Sc3In2N5 [R-3m] (under uniaxial strain of +2% in the [0001] direction) was studied in vdW-DF-C09, where its electron effective mass equals 0.35 m₀.
Within PET-MAD-S 1.6 (machine-learned potential), HfTiO4 [I-4m2] (under biaxial strain of +1.5% in the (001) plane) is found to have a volume per atom of 13 Å^3/atom.
Mo4SSe7 [P3m1] ((0001) biaxial strain, ε∥ = +2%, ε⊥ = 0) was studied in rev-vdW-DF2, where its hole effective mass (harmonic mean over directions) equals 1.043 m₀, its strain energy equals 10.39 meV per atom and its ⟨σ∥⟩ (tension positive) equals 4.149 GPa.
Within PBEsol, antifluorite Na2O ((110) biaxial strain, ε∥ = +2.4%, ε⊥ = 0) is found to have a strain energy of 5.163 meV per atom and a ⟨σ∥⟩ (tension positive) of 2.488 GPa.
Within SCAN, Ti3VSi8 [Amm2] (under biaxial strain of -1.6% in the (001) plane) is found to have an electronic DOS in a window of about ±0.4 eV centered on the Fermi energy of 0.331 states/eV per atom.
Within rVV10, Na3Hg [Fm-3m] is found to have an electronic DOS in a window of about ±0.2 eV centered on the Fermi energy of 0.409 states/eV per atom and an average electron speed at the Fermi level of 8.099 10⁵ m/s.
Within r²SCAN, GeSi3 [P21/m] (at 1.5 GPa) is found to have a calculated min. direct gap of 0.473 eV.
AgCrSe2 [R3m] (under biaxial strain of -0.5% in the (0001) plane) was studied in PBE, where its volume per atom equals 21 Å^3/atom. In the lab, unstrained AgCrSe2 (R3m) shows a volume of 20.74 Å³/atom (300 K, diffraction).
alpha-quartz SiO2 [P3221] (under uniaxial strain of +3% in the [0001] direction) was studied in PBEsol (remark: doubtful), where its hole effective mass (harmonic mean over directions) equals 3.098 m₀.
Be2YNbSi2 [P-3m1] (under biaxial strain of -1% in the (0001) plane) was studied in PBE, where its electronic DOS in a window of about ±0.2 eV centered on the Fermi energy equals 0.203 states/eV per atom.
Within r²SCAN, CrSe [P63/mmc] (remark: not the ground state) is found to have a net magnetization of 1.9 Bohr magnetons per atom.
Na4Mg2CS2 [P4/mmm] was studied in PBEsol, where its electronic DOS in a window of about ±0.2 eV centered on the Fermi energy equals 0.391 states/eV per atom.
Within PET-MAD-S 1.6 (machine-learned potential), Ga3PAs2 [P3m1] (under biaxial strain of +1% in the (0001) plane) is found to have a strain energy of 2.065 meV per atom and a ⟨σ∥⟩ (tension positive) of 1.506 GPa.
Pb5S3Te2 [R-3m] (under biaxial strain of +1.6% in the (0001) plane) was studied in PBE, where its volume per atom equals 31 Å^3/atom.
1T-SnS2 (under biaxial strain of +0.8% in the (0001) plane) was studied in PBE+D3(BJ), where its volume per atom equals 23 Å^3/atom.
Within TPSS, BiAlPAs [P3m1] (lattice parameters set to InAlPAs values) is found to have an electronic DOS in a window of about ±0.2 eV centered on the Fermi energy of 0.252 states/eV per atom and an average electron speed at the Fermi level of 5.655 10⁵ m/s.
In5Sb4Bi [Cm] was studied in WC, where its calculated bandgap energy equals 0.0 eV.
Within r²SCAN, Ag2Mn2TeO6 [C2/m] is found to have a net magnetization of 0.0 Bohr magnetons per atom.
InS [C2/m] (under biaxial strain of -0.5% in the (001) plane) was studied in PBE+D3(BJ), where its volume per atom equals 23 Å^3/atom. As measured, unstrained InS (Pnnm) has a volume of 23.29 Å³/atom (diffraction).
TaVO5 [Pmn21] was studied in PW91 (remark: doubtful: it includes the strain energy of another functional's geometry), where its enthalpy of formation equals -2.5 eV/atom.
Within PBEsol, PbGe4Si7 [Cm] is found to have a volume per atom of 22 Å^3/atom.
Cd4SSe2Te [P3m1] (under biaxial strain of -1% in the (0001) plane) was studied in PBEsol, where its lattice parameter a equals 4.288 Å, its cell parameter along the c axis equals 14.30 Å, its density ρ equals 5.596 g/cc, its mean nearest-neighbour distance equals 2.610 Å, its shortest Se–neighbor distance in the first coordination shell equals 2.618 Å and its longest Se bond length in the first coordination shell equals 2.647 Å.
half-Heusler TaFeSb [F-43m] was studied in r²SCAN, where its B0 equals 190 GPa.
Within MACE-MPA-0 (machine-learned potential), Li2Fe3TeO8 [P63mc] (under biaxial strain of +2.25% in the (0001) plane) is found to have a strain energy of 7.165 meV per atom and a ⟨σ∥⟩ (tension positive) of 4.466 GPa.